Calculated properties

crystal  symmetry  expt.  functional  remark  c33 [GPa]  c44 [GPa]  c66 [GPa]
Re2P  Pnma, no. 62  -  r2SCAN meta-GGA  -  524  221  188
iridium (Ir)  -  C44 = 270 GPa (0 K)  rev-vdW-DF2  -  606  265  265
dicalcium ferrite (Ca2Fe2O5)  Pnma, no. 62  -  AM05  -  194  61.3  58.0
rock-salt vanadium nitride  -  VN (cubic, Fm-3m): C44 = 138 GPa (epitaxial single-crystal film on MgO(001), 1.2 um thick, SAW velocity directional variation)  HSEsol  -  700  149  149
zinc telluride (ZnTe)  -  C44 = 31.2 GPa (300 K)  rev-vdW-DF2  -  64.7  29.9  29.9
half-Heusler niobium iron antimonide  -  -  r2SCANh  -  363  74.4  74.4
rhodochrosite (manganese carbonate)  -  C33 = 133 GPa (Brillouin scattering), C44 = 44.5 GPa (Brillouin scattering), C66 = 66 GPa (Brillouin scattering)  HSEsol  -  130  44.7  64.8
inyoite (CaB3O3(OH)5·4H2O)  -  -  optB88-vdW  it relaxed far from the starting structure  53.4  26.2  15.7
rock-salt europium telluride  -  C44 = 16.3 GPa (77.6 K)  r2SCAN+D4  -  98.3  17.3  17.3
Ta  Im-3m  C44 = 82.6 GPa (single crystal)  LAK  -  249  88.9  88.9
B2 RuAl  Pm-3m  -  revPBE  -  306  121  121
magnesium oxide (MgO)  -  C44 = 155.8 GPa (cubic, single crystal, 298 K)  HSE06 hybrid DFT  -  306  156  156
Ti2InC MAX phase  -  -  revPBE+D3  -  286  104  122
beryllium aluminum silicate (Be3Al2Si6O18)  P6/mcc, no. 192  C33 = 257 GPa (beryl), C44 = 65 GPa (beryl, single crystal, 298 K), C66 = 86.6 GPa (beryl, single crystal, bending and twisting rods)  vdW-DF2  -  256  60.0  83.4
GGG (gadolinium gallium garnet)  -  C44 = 90.3 GPa (garnet, single crystal, 293 K, sample labelled [110])  revPBE  -  231  78.0  78.0
ferrous metasilicate (FeSiO3)  Pbca, no. 61  -  HSE06 hybrid DFT  -  121  46.5  56.2